How well do first-principles methods describe Sr2CuGaO3S (P4/nmm)?

### Band gap
| source | value | notes |
|---|---|---|
| HSE12 | 2.47 eV | calculated |
| WC | 0.62 eV | calculated |
| r2SCANh | 1.90 eV | calculated |
| DD-r2SCANH with spin-orbit coupling | 2.70 eV | calculated |
| PBEsol | 0.77 eV | calculated |
| r²SCAN | 1.19 eV | calculated |
| r2SCAN+D4 | 1.19 eV | calculated |
| MGGAC | 1.52 eV | calculated |
| GLLB-SC | 1.98 eV | calculated |
| r2SCAN+rVV10 | 1.29 eV | calculated |
| HSE06 | 2.06 eV | calculated |
| PBEsol+D3 | 0.65 eV | calculated |
| expt. | 2.43 eV | powder, diffuse reflectance |

### Lattice constant c
| source | value | notes |
|---|---|---|
| HSE06 | 15.79 Å | calculated |
| r²SCAN | 15.75 Å | calculated |
| expt. | 15.749 Å | powder XRD |

### Lattice constant a
| source | value | notes |
|---|---|---|
| r²SCAN | 3.858 Å | calculated |
| HSE06 | 3.867 Å | calculated |
| expt. | 3.864 Å | powder XRD |